DFT results

IFCl2 (space group P-1) by rVV10 => bulk modulus 14 GPa
Tl2CdSiS4 (space group I-42m) by MACE-MPA-0 (machine-learned potential) => bulk modulus 27 GPa
PtCoY2 (space group P4/mmm) by HSE06 hybrid DFT => bulk modulus 89 GPa
CoFe4Hf (space group F-43m) by PET-OMat-S (machine-learned potential) => bulk modulus 156 GPa
CrHf2Si6 (space group C222) by MACE-MPA-0 (machine-learned potential) => bulk modulus 163 GPa
In2Ru8NbSc5 (space group P2/m) by DFT (PBEsol) => bulk modulus 176 GPa
KHF2 (space group R-3m) by r2SCAN meta-GGA => bulk modulus 26 GPa; vs experiment: KHF2 (I4/mcm): bulk modulus = 25.1 GPa (powder)
BiIn2CuSe2 (space group I-4m2) by DFT (PBEsol) => bulk modulus 50 GPa
Ba2Ir3Pt (space group C2/c) by PET-OMat-S (machine-learned potential) => bulk modulus 117 GPa
Cu2K4PSb (space group Amm2) by PET-OMat-S (machine-learned potential) => bulk modulus 21 GPa
AlFe4CuTe8 (space group P-42m) by PET-OMat-S (machine-learned potential) (remark: not the ground state) => bulk modulus 24 GPa
Zr5C4O (space group R-3m) by DFT (PBEsol) => bulk modulus 225 GPa
Pb2Co4Y2La (space group C2/m) by SevenNet-l3i5 (machine-learned potential) => bulk modulus 79 GPa
W5MgSe8 (space group F-43m) by PET-OMat-S (machine-learned potential) => bulk modulus 109 GPa
ZnMnIn2F6 (space group Fm-3m) by DFT (PBEsol) => bulk modulus 80 GPa
Mo8Cu (space group I4/mmm), lattice parameters set to TiMo8 values by r2SCAN meta-GGA => bulk modulus 226 GPa
GaB2NP2 (space group P3m1) by SevenNet-0 (machine-learned potential) => bulk modulus 122 GPa
W2Ta3CN4 (space group P3m1), lattice parameters set to Ta3Zr2CN4 values by PET-OMat-S (machine-learned potential) => bulk modulus 259 GPa
Pb2BeMgP4 (space group I-4) by PET-OMat-S (machine-learned potential) => bulk modulus 56 GPa
Pt2Ti5Ta (space group P-4m2) by EAM (force field) => bulk modulus 141 GPa
TiTaFeCo (space group F-43m) by MACE-MPA-0 (machine-learned potential) => bulk modulus 182 GPa
NbCo4Ag5 (space group P4/mmm) by PET-OMat-S (machine-learned potential) => bulk modulus 126 GPa
GaIn3Au2Ag10 (space group Pmmm) by MACE-MPA-0 (machine-learned potential) => bulk modulus 77 GPa
Sc2FeZn4Ge2 (space group I4/mmm) by r2SCAN meta-GGA => bulk modulus 92 GPa